| Crystal | Symmetry | System | Method | Result | lab value |
|---|---|---|---|---|---|
| rutile GeO2 | - | - | PBEsol+U | orientationally averaged effective hole mass (harmonic average) 1.264 m_0 | - |
| Ba2ZrTiO6 | Pmm2, no. 25 | -0.75% equibiaxial strain in (001) | DFT-PBE | lattice constant a 4.117 Å; b 8.135 Å; c 4.257 Å; ρ_calc 5.938 g/cm³; mean NN distance 2.150 Å; smallest first-neighbour distance of oxygen 1.815 Å | - |
| SrNaIn2 | Fm-3m, no. 225 | uniaxial strain ε = -1.6% along [110] | PET-OMat-S (machine-learned potential) | lowest q = 0 optical phonon frequency ν_opt (minus sign if imaginary) 56.47 cm⁻¹ | - |
| InFeO3 | R3c | spins ferromagnetic | DFT (LDA) | cell volume per atom 9.8 Å^3/atom | InFeO3 (P63/mmc): volume = 11.67 Å³/atom (296 K, diffraction) |
| rutile MgF2 | P4_2/mnm, no. 136 | - | DFT-PBEsol | relative permittivity εr (electronic contribution, averaged over directions) 1.993; long-wavelength refractive index n∞ averaged over polarisation directions 1.412; extraordinary minus ordinary refractive index 0.012 | electronic permittivity = 1.9 (rutile), refractive index = 1.39 (at 500 nm, wavelength approximate), size of the birefringence = 0.012 (single crystal, green light, optically positive) |
| Nb8Ni2SiSb | P422 | - | DFT-r2SCAN | density of states N(E) averaged over approximately EF ± 0.4 eV 0.811 states/eV per atom | - |
| HgZnSe2 | P3m1 | +2% uniaxial strain along [0001] | DFT-PBEsol | lowest q = 0 optical phonon frequency ν_opt (minus sign if imaginary) 30.92 cm⁻¹ | - |
| CuPt-ordered InAlP2 | R3m | - | GW (G0W0@LDA) | calculated smallest direct gap 2.061 eV | Al0.5In0.5P (alloy, F-43m): smallest direct gap = 2.61 eV (film, 6e+17 carriers per cm³, p-type cladding layer in laser structure, photoreflectance) |